When ordered PbSe0.5Te0.5 (11-20) in R-3m (4.5 Å film) is calculated with HSEsol, the calculated minimum direct band gap is 1.944 eV. As measured, bulk PbSe0.5Te0.5 (alloy, Fm-3m) has a band gap of 0.3 eV (300 K, optical gap). When a freestanding sheet of Bi3SbTe6 in Pm (2 layers) is calculated with r2SCAN+rVV10, the calculated minimum direct band gap is 0.792 eV. When SnSSe in P63mc is calculated with DFT-LDA, the calculated minimum direct band gap is 0.753 eV. We ran HSE06@PBE on ordered Ga0.75Al0.25N (010) in Cm (4.7 Å film) and found that its calculated minimum direct band gap is 2.691 eV. Experiment gives Ga0.75Al0.25N (alloy, P63mc) a band gap of 3.95 eV (film, 106 nm, 300 K, spectroscopic ellipsometry). We ran rSCAN on AgBi2S3Br in P21/m and found that its calculated minimum direct band gap is 1.559 eV. We ran DFT-LDA on a sheet of Mo2S3Se in P2/m (2 layers) and found that its calculated minimum direct band gap is 1.487 eV. We ran HSE06@PBE on GaAl2P3 (100) in I-4m2 (7.8 Å film) and found that its calculated minimum direct band gap is 2.561 eV. When CaPbB4C4 (100) in I422 (10.8 Å film) is calculated with HSE06@PBE, the calculated minimum direct band gap is 1.447 eV. When a freestanding sheet of WSSe in P-3m1 (1 layer) is calculated with PBE+D3(BJ), the calculated minimum direct band gap is 1.814 eV. Measurements on WSSe (alloy, P63/mmc) find an optical gap of 1.77 eV (1 layer, micro-photoluminescence peak). When α-LiGaO2 in R-3m is calculated with DFT (PBE), the calculated minimum direct band gap is 4.265 eV. In experiments on LiGaO2 (orthorhombic, Pna21), the band gap is 5.6 eV. We ran HSE06@PBE on a freestanding sheet of BiSbSe2Te in R-3m (1 layer) and found that its calculated minimum direct band gap is 1.806 eV. When bulk BiSbSe2Te (alloy, R-3m) is measured, the band gap is 0.26 eV (5 K, onset of infrared transmittance). We ran PBE0@PBE on the (010) surface of Si2N2O in Cmc21 (5.5 Å film) and found that its calculated minimum direct band gap is 4.851 eV. When LiGaAsI in R3m is calculated with DFT (PBE), the calculated minimum direct band gap is 0.708 eV. When WMoSe4 in Cm is calculated with PBE+D3(BJ), the calculated minimum direct band gap is 1.234 eV. As measured, WMoSe4 (alloy, P63/mmc) has a smallest direct gap of 1.6 eV (80 K, reflectance). When the (11-20) surface of Cd3SSeTe in P3m1 (8.8 Å film) is calculated with hybrid DFT (HSE06), the calculated minimum direct band gap is 2.156 eV. We ran PBE0@PBE on HfSnO4 in P21/c and found that its calculated minimum direct band gap is 5.144 eV. We ran DFT (PBEsol) on a film, in (001) orientation, of YN (about 15 Å thick) (remark: doubtful: the gap is so narrow that the bands may be crossed or inverted) and found that its calculated minimum direct band gap is 0.082 eV. When ordered Ge0.5Si0.5O2 (100) in P-421m (6.5 Å film) is calculated with PBEsol+D3, the calculated minimum direct band gap is 3.043 eV. We ran PBEsol+D3 on Al2NP (100) in P-4m2 (12.4 Å film) and found that its calculated minimum direct band gap is 1.070 eV. We ran HSE06@PBE on ordered Sn0.5Si0.5C (11-20) in P3m1 (8.4 Å film) and found that its calculated minimum direct band gap is 1.012 eV. When c-Si (111) (6.3 Å film, hydrogen-capped) is calculated with hybrid DFT (HSE06), the calculated minimum direct band gap is 2.698 eV. In the lab, bulk Si (Fd-3m) shows a smallest direct gap of 3.48 eV. We ran hybrid DFT (HSE06) on a freestanding sheet of ordered Sb2Se1.5Te1.5 in C2/m (2 layers) and found that its calculated minimum direct band gap is 0.627 eV. We ran PBE0@PBE on the (11-20) surface of GaAl2Sb3 in P3m1 (4.4 Å film) and found that its calculated minimum direct band gap is 2.599 eV. When the (100) surface of KMgBi in P4/nmm (12.2 Å film) is calculated with HSE06@PBE, the calculated minimum direct band gap is 0.897 eV. In experiments on bulk KMgBi (P4/nmm), the band gap is 0.02 eV (single crystal, 5.2 K, scanning tunnelling spectroscopy). When the (11-20) surface of InGaMgO4 in R3m (8.4 Å film) is calculated with DFT (PBEsol), the calculated minimum direct band gap is 1.827 eV. When Cs3BrI2 in Cmmm is calculated with DFT (PBE), the calculated minimum direct band gap is 4.026 eV. We ran rSCAN on Zn3SSe2 in Cmc21 and found that its calculated minimum direct band gap is 2.245 eV. We ran HSE06@PBE on InGaAlAs3 (11-20) in P3m1 (6.2 Å film) and found that its calculated minimum direct band gap is 1.224 eV. We ran optB88-vdW on ordered Mg0.2Hg0.6Zn0.2Te in Imm2 and found that its calculated minimum direct band gap is 0.280 eV. When In3P2As (11-20) in P3m1 (4.2 Å film) is calculated with DFT-LDA, the calculated minimum direct band gap is 1.697 eV. When a freestanding sheet of ordered Sb2S0.5Se0.5Te2 in Pm (2 layers) is calculated with HSE06@PBE, the calculated minimum direct band gap is 0.686 eV. We ran hybrid DFT (HSE06) on a freestanding sheet of WS2 in P63/mmc (1 layer) and found that its calculated minimum direct band gap is 2.406 eV. In the lab, WS2 (P63/mmc) shows a smallest direct gap of 1.97 eV (roughly, as the A exciton's energy, at an unstated temperature, by spectroscopic ellipsometry, on exfoliated multilayer flakes).